DFT results

[HSE06+D3(BJ)] AsSiTe₂Zr₂ (space group P-4m2, No. 115), +2.25% biaxial strain in the (001) plane, other dimensions held: calculated bandgap = 0.00 eV
[HSE06] C₃Ca₂ (space group C2/m, No. 12) (remark: without LO-TO splitting): maximum zone-center phonon frequency (no LO-TO splitting) = 1688 1/cm
[PBEsol] Cd₂SSe₄Zn₃ (space group Cm, No. 8): volume = 23.8 Å³/atom
[r2SCAN+D3(BJ)] Pd₃S₅Te (space group Cm, No. 8): theoretical density = 5.910 g cm⁻³, average nearest-neighbor distance = 2.413 Å, lattice parameter a = 11.79 Å, unit-cell parameter b = 3.617 Å, cell parameter along the c axis = 8.030 Å, β (conventional cell) = 95.01 °
[mBEEF] InSr₄Zn (space group P4/mmm, No. 123), +2.4% uniaxial strain along [001], other dimensions held: calculated bandgap = 0.00 eV
[r2SCAN+D3(BJ)-ATM] F₄LaLu₃Se₄ (space group Imm2, No. 44): calculated bandgap = 2.32 eV
[PBEsol] AlIO₆Ra (space group P312, No. 149): volume = 14.9 Å³/atom
[HSE06] L10 iron platinum, +3% uniaxial strain along [100] (remark: without LO-TO splitting): maximum zone-center phonon frequency (no LO-TO splitting) = 228 1/cm
[PBEsol] LaSe₂Tl (space group P6₃/mmc, No. 194): incompressibility = 40 GPa
[LAK] CSi₇ (space group Pmm2, No. 25), -1.6% uniaxial strain along [100]: strain energy per atom = 2.993 meV/atom, uniaxial stress σ (positive in tension) = -3.396 GPa
[PET-OMat-S (machine-learned potential)] AsCdNZr (space group R-3m, No. 166): Voigt–Reuss–Hill shear modulus = 30.55 GPa, VRH Young's modulus = 81.89 GPa, elastic stiffness constant C11 = 122.7 GPa, elastic stiffness constant C12 = 66.25 GPa, elastic stiffness constant C13 = 74.39 GPa, elastic stiffness constant C33 = 96.96 GPa
[PET-OMat-S (machine-learned potential)] Ge₂PTa₆ (space group P-62m, No. 189): lowest zone-center optical phonon frequency (negative if imaginary) = 49.26 1/cm
[r²SCAN] CuMgPbPt (space group F-43m, No. 216): lowest zone-center optical phonon frequency (negative if imaginary) = 62.80 1/cm
[Stillinger-Weber (force field)] zinc-blende ZnSe (space group F-43m), +1% biaxial strain in the (110) plane: volume = 23.0 Å³/atom; vs experimental value: unstrained ZnSe (F-43m): volume = 22.76 Å³/atom (diffraction)
[vdW-DF3-opt1] BNbO4 (space group I-4): volume = 17.5 Å³/atom; vs experimental value: BNbO4 (I41/amd): volume = 8.81 Å³/atom (diffraction)
[HSE06] LuIrCoIn (space group F-43m): calculated bandgap = 0.00 eV
[PBEsol] hexagonal La2O3 (space group P-3m1), -1% uniaxial strain along [1-100]: lowest zone-center optical phonon frequency (negative if imaginary) = 103.6 1/cm, directionally averaged lattice thermal conductivity κL at 300 K = 3.856 W/(m·K), κL (⊥ c, 300 K) = 3.975 W/(m·K), lattice contribution to the c-axis thermal conductivity at 300 K = 3.618 W/(m·K), average lattice thermal conductivity of the isotopically pure crystal at 300 K = 3.857 W/(m·K)
[MACE-MPA-0 (machine-learned potential)] RhSn2 (space group I4/mcm): formation energy per atom = -0.42 eV/atom
[HISS] Ni₂Si₃Ta (space group P-4m2, No. 115): volume = 13.9 Å³/atom
[PET-OMat-S (machine-learned potential)] Au₂Na₄PSb (space group Amm2, No. 38): lowest zone-center optical phonon frequency (negative if imaginary) = 34.90 1/cm
[rSCAN] LaO2 (space group C2/m) (remark: doubtful: it includes the strain energy of another functional's geometry): energy relative to the Immm phase = -81.33 meV/atom
[PBEsol] B20 GeRu (space group P2₁3, No. 198), -0.5% uniaxial strain along [110]: volume = 14.1 Å³/atom
[PBEsol] Al₂BN₃ (space group Cmc2₁, No. 36): Voigt–Reuss–Hill shear modulus = 155.2 GPa, VRH Young's modulus = 384.8 GPa, Hill-averaged Poisson ratio = 0.240, Vickers hardness (empirical model) = 23.43 GPa, polycrystalline longitudinal sound velocity = 11.58 km s⁻¹
[PBEsol] CoPtNi2N (space group P4/mmm) (remark: not the ground state): total magnetic moment per atom = 0.00 μB/atom
[r²SCAN] Mg5S4Te (space group I-4m2), +2% biaxial strain in the (001) plane, other dimensions held: lowest zone-center optical phonon frequency (negative if imaginary) = 57.95 1/cm, ε∞ (isotropic average) = 4.071, long-wavelength refractive index n∞ averaged over polarisation directions = 2.018, optical anisotropy Δn (ne − no) = -0.005
[LDA] Li3GaI4 (space group I4/mmm): Debye temperature from elastic constants = 196.0 K
[HSE06] AlCaGa₃O₇ (space group P1, No. 1), +2% uniaxial strain along [010]: calculated smallest valence-to-conduction band gap at the same k-point = 4.750 eV, strain energy per atom = 1.378 meV/atom, uniaxial stress σ (positive in tension) = 1.607 GPa
[optB86b-vdW] C₄Sn₂TiZr (space group P3m1, No. 156): electron effective mass m* = 0.49 m_e
[PBE0] Al4PAs2Sb (space group R3m), +3% uniaxial strain along [0001], other dimensions held: calculated smallest valence-to-conduction band gap at the same k-point = 1.889 eV
[LAK] HfMgN₂ (space group R-3m, No. 166): volume = 11.3 Å³/atom
[PET-MAD-S 1.6 (machine-learned potential)] TaWMoP3 (space group Cm): Voigt–Reuss–Hill shear modulus = 118.5 GPa, VRH Young's modulus = 297.4 GPa, Hill-averaged Poisson ratio = 0.255, polycrystalline longitudinal sound velocity = 5.915 km s⁻¹, transverse sound velocity vt of the polycrystalline aggregate = 3.393 km s⁻¹, Debye temperature from elastic constants = 456.1 K
[PET-MAD-S 1.6+D3(BJ) (machine-learned potential)] Al4Te2SeS (space group R3m) (remark: without LO-TO splitting): maximum zone-center phonon frequency (no LO-TO splitting) = 444 1/cm